With r2SCAN, we obtain for NiCoFe2 in Imm2, #44 a net magnetization of 1.99 μB per atom.
Calculations on the (010) surface of CrPd3Co2O6 in C2/m (12.8 Å film) with LDA yield a net magnetization of 0.32 μB per atom.
With RPBE, we obtain for rhombohedral CrCl3 in R-3, #148 a net magnetization of 0.75 μB per atom. When it is measured, the saturation moment per atom is 0.75 μB (rhombohedral low-temperature phase, in a saturating field, 2 K, magnetization).
With MS2, we obtain for CoK3F6 in Fm-3m, #225 a net magnetization of 0.00 μB per atom.